Simulation summary

We ran r2SCAN meta-GGA on Y$_{3}$ZrIr$_{2}$Rh$_{2}$ (P4mm) and found that its volume is 19 Å³ per atom.
When Zn$_{4}$AlGaO$_{7}$ (P6$_{3}$/mmc) is calculated with GGA-PBEsol, the volume is 11 Å³ per atom.
When Sn$_{2}$PbBi$_{2}$ (I4/mmm) is calculated with r2SCAN meta-GGA, the volume is 32 Å³ per atom.
We ran CHGNet 0.3.0 (machine-learned potential) on Co$_{2}$IrNi$_{3}$Ga$_{2}$ (P$\bar{4}$m2) ((001) plane strained biaxially by -0.75%) (remark: doubtful: it relaxed to a cell whose proportions differ from the given one's by over 8%) and found that its volume is 12 Å³ per atom.
When Sr2Ca2Bi2Se (I4/mmm) (at 1 GPa) is calculated with GGA-PBEsol, the volume is 34 Å³ per atom.
We ran r2SCAN+D3(BJ) on Sr10N4SeS3 (P1) and found that its volume is 25 Å³ per atom.
We ran GGA-PBEsol on IrRh$_{5}$Al$_{8}$ (P2/m) ((001) plane strained biaxially by -1.5%) and found that its volume is 14 Å³ per atom.
We ran PBEsol+D3(BJ) on tetragonal copper cadmium germanium selenide ((001) plane strained biaxially by +1%) and found that its volume is 22 Å³ per atom.
We ran MACE-MPA-0 (machine-learned potential) on Au$_{3}$TaTe$_{4}$ (P$\bar{4}$2m) (remark: doubtful: it relaxed to a cell whose proportions differ from the given one's by over 8%) and found that its volume is 31 Å³ per atom.
We ran BEEF-vdW on Zr$_{3}$CrAl$_{2}$C$_{2}$ (P3m1) and found that its volume is 16 Å³ per atom.
We ran r2SCAN meta-GGA on ordered Ta$_{0.2}$Nb$_{0.8}$Ru (P2/m) (+0.8% axial strain in the [001] direction) and found that its volume is 16 Å³ per atom.
When C$_{36}$H$_{30}$N$_{4}$ (P$\bar{1}$) (at a pressure of 2 GPa) is calculated with rVV10, the volume is 9 Å³ per atom. In experiments on C36H30N4 (P-1) at ambient pressure, the volume is 10.29 Å³/atom (296 K, diffraction).
When cesium hexafluoroiridate(IV) (Fm$\bar{3}$m) ((111) plane strained biaxially by +2%) is calculated with r2SCAN meta-GGA, the volume is 21 Å³ per atom. Measurements on unstrained Cs2IrF6 (P-3m1) find a volume of 18.78 Å³/atom (296 K, diffraction).
We ran mBEEF on Ba$_{2}$ZrS$_{2}$Te$_{2}$ (I4/mmm) (+3% axial strain in the [001] direction) and found that its volume is 33 Å³ per atom.
We ran CHGNet 0.3.0 (machine-learned potential) on Ba3SrRh2O9 (P-3m1) (at 6 GPa) and found that its volume is 15 Å³ per atom.
We ran MS1 on NbIr$_{2}$Al (Fm$\bar{3}$m) and found that its volume is 15 Å³ per atom.